Calculated properties

Within HSE06+D3, SiBr3 in R-3 is found to have a volume of 37.1 Å³ per atom. Experiment gives SiBr3 (C2/m) a volume of 33.76 Å³/atom (173 K, diffraction). C$_{10}$H$_{10}$F$_{6}$ClN$_{2}$P in C2/m, #12 was studied in r2SCAN+D3(BJ), where its volume equals 11.3 Å³ per atom. PdPtSi$_{2}$ in P2$_{1}$/m, #11 ((010)-plane biaxial strain: +3.6%) was studied in PET-OMAD-S (machine-learned potential), where its volume equals 15.0 Å³ per atom. Within DFT-PBEsol, Eu$_{3}$Mg$_{4}$Sr in P4/mmm, #123 is found to have a volume of 31.8 Å³ per atom. Within DFT-HSE06, AgIn$_{2}$LiSe$_{4}$ in I-4, #82 ((100)-plane biaxial strain: +2%) is found to have a volume of 27.7 Å³ per atom. Within PET-MAD-S 1.6 (machine-learned potential), cubic LaTiO3 in Pm-3m is found to have a volume of 12.1 Å³ per atom. Experimentally, it has a volume of 12.05 Å³/atom (diffraction). Within DFT-HSE06, MgSn2CdTe4 in P2/m is found to have a volume of 29.8 Å³ per atom. Within MS0, Ta2MnFeIr2Al2 in P-4m2 is found to have a volume of 13.9 Å³ per atom. CNbV$_{2}$ in Cmcm, #63 was studied in PET-OMat-S (machine-learned potential), where its volume equals 12.0 Å³ per atom. WS2 in Pa-3 was studied in r2SCAN+rVV10, where its volume equals 17.0 Å³ per atom. Experimentally, WS2 (R3m) has a volume of 17.74 Å³/atom (diffraction). Within rVV10, BrCl$_{3}$Ni$_{2}$ in P1, #1 (P1 site ordering, fraction of unlike pairs = 50%) (remark: doubtful: it relaxed to a cell whose proportions differ from the given one's by over 8%) is found to have a volume of 21.6 Å³ per atom. Within DFT-PBEsol, Mg$_{2}$MnS$_{8}$Sc$_{3}$ in R-3m, #166 is found to have a volume of 20.5 Å³ per atom. Within DFT-PBEsol, Ir$_{2}$Sc$_{4}$Tl in R-3m, #166 is found to have a volume of 19.7 Å³ per atom. HfPdCdAl in F-43m was studied in HISS, where its volume equals 17.6 Å³ per atom. Ca$_{2}$CdCuO$_{4}$ in Cmmm, #65 was studied in DFT (LDA), where its volume equals 12.2 Å³ per atom. Within DFT-r2SCAN, Au$_{5}$Ta in P4/mmm, #123 (+1.5% uniaxial strain parallel to [100]) is found to have a volume of 17.6 Å³ per atom. Br$_{3}$F$_{3}$K$_{2}$S in Fmm2, #42 was studied in SevenNet-0 (machine-learned potential) (remark: doubtful: it relaxed to a cell whose proportions differ from the given one's by over 8%), where its volume equals 27.1 Å³ per atom. Within DFT-PBEsol, Cu$_{2}$PdTe$_{6}$ in P-31m, #162 is found to have a volume of 23.1 Å³ per atom. Within DFT-r2SCAN, AsAu$_{2}$Cs$_{4}$P in Amm2, #38 (-2.4% uniaxial strain parallel to [100]) is found to have a volume of 35.8 Å³ per atom. Within SOGGA, SrGaSiH in P3m1 (-2.4% biaxial strain in the (10-10) plane) is found to have a volume of 17.1 Å³ per atom. Experimentally, unstrained SrGaSiH (P3m1) has a volume of 19.00 Å³/atom (diffraction). LiCrS2 in P-3m1 was studied in PET-OMat-S (machine-learned potential) (remark: not the ground state), where its volume equals 15.9 Å³ per atom. As measured, it has a volume of 15.57 Å³/atom (diffraction). Within DFT-r2SCAN, Fe$_{3}$HoZn$_{2}$ in P6/mmm, #191 is found to have a volume of 15.4 Å³ per atom. Ba2Fe2OSe2F2 in I4/mmm was studied in DFT-r2SCAN, where its volume equals 19.1 Å³ per atom. When Ba2Fe2OSe2F2 (I4/mmm) is measured, the volume is 19.08 Å³/atom (293 K, diffraction). Within DFT-PBEsol, Nb$_{11}$Ru in Immm, #71 (-1.5% uniaxial strain parallel to [010]) is found to have a volume of 16.9 Å³ per atom. AgMgS$_{4}$Zn$_{2}$ in Ama2, #40 was studied in DFT-PBEsol, where its volume equals 20.7 Å³ per atom. Bi$_{2}$GeO$_{5}$ in Cmc2$_{1}$, #36 ((100)-plane biaxial strain: +2%) was studied in DFT-PBEsol, where its volume equals 14.8 Å³ per atom. As measured, unstrained Bi2GeO5 (Cmc21) has a volume of 14.46 Å³/atom (diffraction). Co$_{2}$O$_{6}$PSb in Cmcm, #63 was studied in DFT-PBEsol (remark: not the ground state), where its volume equals 12.0 Å³ per atom. C$_{7}$H$_{3}$F$_{2}$N in P2$_{1}$/m, #11 (at p = 2 GPa) was studied in rVV10, where its volume equals 10.1 Å³ per atom. Experimentally, C7H3F2N (P21/m) at ambient pressure has a volume of 11.80 Å³/atom (172 K, diffraction). Within PET-OMat-S (machine-learned potential), Al$_{2}$C$_{2}$CrZr$_{3}$ in P3m1, #156 is found to have a volume of 15.8 Å³ per atom. F$_{2}$HLi in R-3m, #166 was studied in DFT-PBEsol, where its volume equals 8.4 Å³ per atom. Within PET-MAD-S 1.6 (machine-learned potential), Au$_{4}$In$_{2}$Sr in I4/mmm, #139 is found to have a volume of 21.6 Å³ per atom. Within OFR2, MnAu2Ga in Fm-3m is found to have a volume of 15.9 Å³ per atom.